Simulation summary

MoW$_5$ (space group Cmmm, #65) (-3% uniaxial strain along [100]) was studied in PBE, where its longest center-to-vertex distance in the Mo coordination polyhedron equals 2.747 Å and its strain averaged over the two transverse directions equals 0.872 %.

Within PBEsol, GaAl2As3 (space group Cm) (Cm order with 39% unlike pairs) is found to have a harmonic mean of the directional hole effective masses of 0.182 m_0, a Voigt–Reuss–Hill shear modulus of 40.02 GPa, an E$_{Hill}$ of 101.3 GPa, a Poisson's ratio ν$_H$ in the Hill approximation of 0.265, a Vickers hardness predicted by an empirical model of 6.043 GPa and a longitudinal wave velocity of the polycrystalline aggregate of 5.464 km s⁻¹.

Within PBE, AlAg$_6$As (space group Pmm2, #25) is found to have a cell volume per atom of 17.7 Å3/atom.

Within LDA, GeSi$_3$O$_8$ (space group C2, #5) (-1% biaxial strain in the (100) plane) is found to have a lattice parameter a of 6.955 Å, a unit-cell parameter b of 6.869 Å, a cell parameter along the c axis of 6.754 Å, a density of 2.932 g/cm³, an average nearest-neighbor distance ⟨d$_{NN}$⟩ of 1.623 Å and a min. Si–1NN distance of 1.609 Å.

Within GW (G₀W₀@PBE), α-quartz SiO$_2$ (space group P3$_2$21, #154) (+1% biaxial strain in the (0001) plane) is found to have a calculated minimum direct energy gap of 9.167 eV. In the lab, unstrained SiO2 (P42/mnm) shows an optical gap of 8.75 eV (single crystal, 290 K, optical absorption threshold).

Within PBE, CoCsCl$_3$ (space group P6$_3$/mmc, #194) is found to have a density of 3.523 g/cm³, an average nearest-neighbor distance ⟨d$_{NN}$⟩ of 2.690 Å, a lattice parameter a of 7.394 Å, a cell parameter along the c axis of 5.937 Å and an average Co-site bond length (6 nearest neighbors) of 2.436 Å. Experiment gives CoCsCl3 (P63/mmc) a = 7.19, c = 6.03 Å (hexagonal, CsNiCl3 type).

Fe$_3$Ru$_3$Y$_2$Si$_4$ (space group P2/m, #10) was studied in PET-OMat-S (machine-learned potential), where its ΔE$_f$ equals -0.61 eV per atom.

Within PBEsol, wurtzite ZnTe (space group P6$_3$mc, #186) is found to have an elastic stiffness constant C$_{33}$ of 98.79 GPa and an elastic stiffness constant C$_{44}$ of 19.51 GPa.

PbK$_4$O$_4$ (space group P-1, #2) (at 0.5 GPa) was studied in HSE06@PBE, where its calculated E$_g$ equals 3.30 eV.

Within PBEsol, CuAu-ordered Ga$_2$PAs is found to have a Debye temperature from elastic constants of 377.4 K.

Cd₂AsBr (space group No. 160) was studied in optB88-vdW, where its cell volume per atom equals 30.8 Å3/atom.

1T-SnSSe was studied in PBE+D3(BJ), where its B$_0$ equals 35 GPa.